Benchmark for Li2SrTa2O7 (I4/mmm)

Band gap. Calculations give 2.27 eV with TPSS, 2.06 eV with LDA, 2.12 eV with PBEsol, 2.23 eV with PBE, 2.71 eV with r2SCAN, 2.07 eV with AM05, 4.25 eV with GW (G0W0 from r2SCAN), 2.18 eV with revPBE, 3.65 eV with GW (G0W0 from PBE), 3.61 eV with mBJ, 3.69 eV with HSE06, 4.35 eV with an optimally tuned hybrid with spin-orbit coupling, 3.39 eV with HSE03 and 4.24 eV with G0W0 with spin-orbit coupling. In the lab it is 3.9 eV (powder, diffuse reflectance).

Lattice constant c. Calculations give 18.13 Å with r2SCAN, 18.17 Å with PBEsol and 18.49 Å with PBE. In the lab it is 18.2 Å (diffraction).

Volume. Calculations give 11.79 Å³/atom with PBEsol, 11.85 Å³/atom with HSE06, 12.02 Å³/atom with MACE-MPA-0+D3(BJ) (machine-learned potential), 11.33 Å³/atom with LDA, 12.27 Å³/atom with SevenNet-l3i5 (machine-learned potential), 11.37 Å³/atom with PET-OMAD-S+D3(BJ) (machine-learned potential), 12.36 Å³/atom with MACE-MPA-0 (machine-learned potential), 11.8 Å³/atom with r2SCAN, 12.18 Å³/atom with PBE, 11.9 Å³/atom with AM05, 12.23 Å³/atom with SevenNet-0 (machine-learned potential) and 11.65 Å³/atom with r2SCAN+rVV10. Measurements give 11.83 Å³/atom (diffraction).

Lattice constant a. Calculations give 3.974 Å with PBE, 3.948 Å with r2SCAN and 3.947 Å with PBEsol. Measurements give 3.95 Å (diffraction).